DFT results

LiScSSe (P3m1) by r²SCAN → wavenumber of the lowest-lying optical phonon at the Brillouin zone centre (negative if imaginary) 130.2 cm^-1
Cs2TeS2 (Cmc21) by HSE06 → heat of formation -0.92 eV atom⁻¹
BTe (P-3m1) by r²SCAN+D3(BJ) → wavenumber of the lowest-lying optical phonon at the Brillouin zone centre (negative if imaginary) 95.29 cm^-1
NaO2F2 (C2/m) by AM05 → calculated energy band gap 0.00 eV
trigonal cesium nonachlorodibismuthate (P-3m1, No. 164) by LDA → cell volume per atom 29.4 Å³ per atom
macedonite (lead titanate), (110) plane strained biaxially by +1% by GLLB-SC → calculated lowest direct bandgap 4.267 eV
chalcopyrite-type zinc tin phosphide, uniaxially strained by +1.6% along [001] by LDA (remark: without LO-TO splitting) → top zone-centre optical mode 358 cm^-1
intermetallic EuNi₃ (R-3m, No. 166) by AM05+U+SOC → average DOS within approximately ±0.2 eV of the Fermi level 1.175 states/eV per atom, largest local magnetic moment (spin contribution) 6.715 Bohr magnetons, largest absolute orbital contribution to an atom's magnetic moment 0.064 Bohr magnetons
Li2PbGeSe2S2 (Fmm2) by WC → cell volume per atom 21.9 Å³ per atom
intermetallic Mg₂WRh₃ (P4/mmm, No. 123) by PBEsol → bulk modulus B_0 159 GPa
intermetallic Ni₂AlGa (P4/mmm, No. 123) by r²SCAN+rVV10 → calculated energy band gap 0.00 eV
K₂MgGeTe₄ (I-42m, No. 121), cell parameters taken from K₂MgSnTe₄ by PET-OMAD-S (machine-learned potential) (remark: without LO-TO splitting) → top zone-centre optical mode 254 cm^-1
intermetallic Fe₃InAl₂ (P4/mmm, No. 123) by PBEsol → wavenumber of the lowest-lying optical phonon at the Brillouin zone centre (negative if imaginary) 105.5 cm^-1
NaAgAl₂S₄ (sodium silver aluminum sulfide) (I-4, No. 82) by MACE-MPA-0+D3(BJ) (machine-learned potential) (remark: without LO-TO splitting) → top zone-centre optical mode 450 cm^-1
intermetallic LaPt₂Sn₂ (I4/mmm, No. 139) by r²SCAN → heat of formation -0.92 eV atom⁻¹
Sr2HgO2Cl2 (C2/m), +1% biaxial strain in the (001) plane, other dimensions held by PBEsol (remark: without LO-TO splitting) → top zone-centre optical mode 596 cm^-1
thallium iodide (TlI) (P2₁/m, No. 11) by optPBE-vdW → cell volume per atom 41.9 Å³ per atom; vs lab value: TlI (Pm-3m): volume 36.99 Å³/atom (diffraction)
Ba₃NiO₄ (barium nickel oxide) (R-3c, No. 167) by rigid-ion Morse (force field) → wavenumber of the lowest-lying optical phonon at the Brillouin zone centre (negative if imaginary) 38.61 cm^-1
InAlPSb (Pm, No. 6) by HSE06 → highest Γ-point phonon frequency of the simulation cell 386.6 cm^-1
Rb₃NaAuICl₂ (Pm, No. 6) by MACE-MPA-0+D3(BJ) (machine-learned potential) → wavenumber of the lowest-lying optical phonon at the Brillouin zone centre (negative if imaginary) 29.52 cm^-1
Zr₂SSe₂Te (Cm, No. 8), uniaxially strained by -0.5% along [010] by r²SCAN+D3(BJ)-ATM → calculated energy band gap 0.00 eV
Pd3Hg (I4/mmm), on the lattice of Pd3In by PBEsol (remark: without LO-TO splitting) → top zone-centre optical mode 204 cm^-1
Ag₄SiGeSe₂S₄ (Cm, No. 8) by SevenNet-l3i5 (machine-learned potential) → arithmetic mean of the Voigt and Reuss shear moduli 11.98 GPa, Hill-averaged Young's modulus 33.17 GPa, highest Γ-point phonon frequency of the simulation cell 514.9 cm^-1, ΔH_mix relative to Ag₄SiGeSe₆ (Cm) and Ag₄SiGeS₆ (Cm) -8.423 meV/atom, ν_VRH 0.384, longitudinal wave speed c_L in a polycrystal 3.666 km/s
Sc₃In₂GaN₆ (scandium indium gallium nitride) (P-3m1, No. 164) by TASK → directionally averaged hole effective mass (harmonic mean) 0.640 m0
Ga₆SbAs₅ (Cm, No. 8) by r²SCAN (remark: doubtful) → conduction-band effective mass 0.17 m0
intermetallic SrCa₂Ga (P4/mmm, No. 123) by HSE12s → bulk modulus B_0 21 GPa
BaCaAg₂As₂ (barium calcium silver arsenide) (P-3m1, No. 164), (11-20) in-plane biaxial strain of +2%, no out-of-plane cell relaxation by r²SCAN → wavenumber of the lowest-lying optical phonon at the Brillouin zone centre (negative if imaginary) 45.62 cm^-1
ScAuO2 (R-3m) by HSE06 → a-axis length 3.255 Å, unit cell dimension c 18.19 Å, density ρ 8.177 g/cm^3, mean NN distance 2.061 Å
intermetallic IrAg₂CuAl₄ (P3m1, No. 156), uniaxially strained by -0.8% along [11-20] by PET-MAD-S 1.6 (machine-learned potential) → wavenumber of the lowest-lying optical phonon at the Brillouin zone centre (negative if imaginary) 44.51 cm^-1
PbIn₂S₂Te₂ (R3m, No. 160) by optB88-vdW → cell volume per atom 29.0 Å³ per atom
Ba₂LaNbO₆ (barium lanthanum niobium oxide) (R-3, No. 148), (0001) plane strained biaxially by -1.6% by HSE06 → calculated energy band gap 4.72 eV
intermetallic BaSr₃Pd (Pm-3m, No. 221) by LDA → wavenumber of the lowest-lying optical phonon at the Brillouin zone centre (negative if imaginary) 40.46 cm^-1